Computed values

Crystal & Space group & System & Functional & Remark & Result & experimental value \\
\hline
Si7Ge & P-43m & neutral Ge vacancy, 32-atom cell & DFT-r2SCAN & - & mean radial displacement of the defect's first coordination shell (positive outward) -0.114 Å; maximum change in position of a host atom 0.114 Å & - \\
Zr$_2$Rh$_4$AlPb & #166 & substitutional Ta impurity at the Zr site (TaZr), 1 out of 8 & DFT-r2SCAN & - & ΔE$_{sub}$ 1.0 eV & - \\
scheelite-type AgReO$_4$ & - & - & SevenNet-0 (machine-learned potential) & - & average volume per atom 15 Å3/atom & volume 14.18 Å³/atom (297 K, diffraction) \\
Mg$_2$Cd$_2$CaZnO$_6$ & #8 & - & rSCAN & doubtful: it includes the strain energy of another functional's geometry & enthalpy of mixing ΔH$_{mix}$ from the Cm end members MgCdZnO$_3$ and MgCdCaO$_3$ 18.91 meV atom⁻¹ & - \\
ordered Na$_{0.75}$Li$_{0.25}$S & #187 & - & PET-OMAD-S (machine-learned potential) & - & average volume per atom 21 Å3/atom & - \\
galena (PbS) & - & (110) face, 12.5 Å thick film & PW91 & - & electron affinity 3.5 eV & PbS (Fm-3m): electron affinity 4.6 eV (300 K) \\
ordered GeAs$_{0.5}$P$_{0.5}$ & - & sheet & RPBE & doubtful & ionization potential (IP) 5.4 eV & - \\
TaNbO$_5$ & #10 & substitutional F impurity at the O site (FO) (next to 2 Nb), 1 out of 20 & DFT-PBE & doubtful & net spin magnetic moment per cell 0.263 μ_B; largest single-site spin moment (m$_{max}$) 0.045 μ_B & - \\
TaSiC2 & P63mc & neutral Si-on-C antisite (3-fold site), 32-atom cell, from the pure elements & PET-OMat-S (machine-learned potential) & - & formation energy E$_f$ 1.5 eV & - \\
Hg$_2$P$_3$Cl(001) surface & #15 & 15.0 Å thick film & DFT-PBE & - & workfunction 5.3 eV & - \\
Ti$_3$NbAl$_2$C$_2$ & #156 & - & DFT-PBE & - & average DOS within approximately ±0.4 eV of the Fermi level 0.382 states/eV per atom & - \\
MnFeCo2 & Immm & (010) surface, 6.1 Å film & DFT-PBEsol & - & computed bandgap energy 0.0 eV & - \\
hexagonal Li3P & P63/mmc & (11-20) surface, 10.6 Å film & DFT-PBE & - & ionization potential (IP) 4.2 eV & - \\
K2MgCrF6 & I4/mmm & - & PET-OMat-S (machine-learned potential) & - & compression modulus 58 GPa & - \\
Pb$_3$S$_2$Se(10$\bar{1}$0) surface & #164 & 14.6 Å thick film & RPBE & - & electron affinity 3.8 eV & - \\
BaNiS2 & P4/nmm & - & DFT-PBE & - & average volume per atom 22 Å3/atom & volume 21.82 Å³/atom (diffraction) \\